At the GGA-PBEsol level, Ga$_{2}$Al$_{8}$P$_{4}$Sb$_{5}$As in C2 ((001) plane strained biaxially by +2%) shows a calculated minimum direct band gap of 0.544 eV.

According to HSE, CuAlS2 in P42/m (remark: doubtful: the cell may not be fully relaxed) has a volume of 25.8 Å3/atom. Experimentally, CuAlS2 (I-42d) has a volume of 18.57 Å³/atom (diffraction).

According to PBEsol+SOC, KPbF3 in Pm-3m has a reciprocal of the direction-averaged inverse hole effective mass of 0.301 m₀.

At the GGA-PBEsol level, Mn in P6$_{3}$/mmc (at a pressure of 5 GPa) shows a DOS within ~0.2 eV of E$_{F}$ of 1.293 states/eV per atom.

At the PBEsol+SOC level, ZrTi$_{4}$Co in P4/mmm shows a DOS within ~0.2 eV of E$_{F}$ of 1.117 states/eV per atom and a largest local spin magnetic moment μ$_{spin}$ of 0.006 Bohr magnetons.

At the PBEsol+SOC level, Ta$_{5}$VCoSb in Pmm2 shows a DOS within ~0.2 eV of E$_{F}$ of 1.184 states/eV per atom, a largest local spin magnetic moment μ$_{spin}$ of 0.715 Bohr magnetons and a maximum absolute site-resolved orbital moment m$_{orb}$ of 0.081 Bohr magnetons.

At the rev-vdW-DF2 level, TaSn$_{2}$S$_{2}$Se$_{4}$ in C2/m (under +1.5% shear between [010] and [100]) shows a DOS within ~0.2 eV of E$_{F}$ of 0.244 states/eV per atom, an elastic strain energy of 0.346 meV per atom and a τ of 0.305 GPa.

At the TPSS level, TaN in P6$_{3}$mc shows a formation energy per atom of -0.72 eV per atom. Experiment gives TaN (phase not stated) a formation enthalpy of -59 kcal/mol, or -1.28 eV/atom (298 K).

According to PET-OMat-S (machine-learned potential), AgCuCoSn in Pmmm has a lowest Γ-point phonon frequency excluding acoustic modes (imaginary reported as negative) of 70.83 1/cm.

According to r²SCAN, HfTiTl$_{4}$Al$_{6}$ in Pmm2 has a DOS within ~0.4 eV of E$_{F}$ of 0.436 states/eV per atom and an energy relative to the I$\bar{4}$2m ordering of -0.868 meV per atom.

According to HLE17, BaSrAgAs in F$\bar{4}$3m has a conduction-band effective mass of 0.19 m₀.

At the MACE-MPA-0 (machine-learned potential) level, Ag$_{2}$Sb$_{2}$MnSe$_{6}$ in C2 (C2 atomic arrangement with 44% mixed pairs) shows a bulk elastic modulus of 37 GPa.

At the LAK level, Na4Li4HfZrO8 in P-1 (remark: doubtful: it includes the strain energy of another functional's geometry) shows a formation energy per atom of -2.61 eV per atom.

At the HSE level, Fe$_{2}$Mn in C2/m (+3% axial strain along [010] at fixed cross-section) shows a DOS within ~0.4 eV of E$_{F}$ of 0.415 states/eV per atom and a largest local spin magnetic moment μ$_{spin}$ of 3.502 Bohr magnetons.

At the PET-MAD-S 1.6 (machine-learned potential) level, Ag$_{2}$AlInS$_{2}$Te$_{2}$ in C2 shows a formation energy per atom of -0.56 eV per atom.

At the TASK level, BaCuPS$_{4}$ in I$\bar{4}$ (remark: doubtful) shows a reciprocal of the direction-averaged inverse hole effective mass of 4.699 m₀.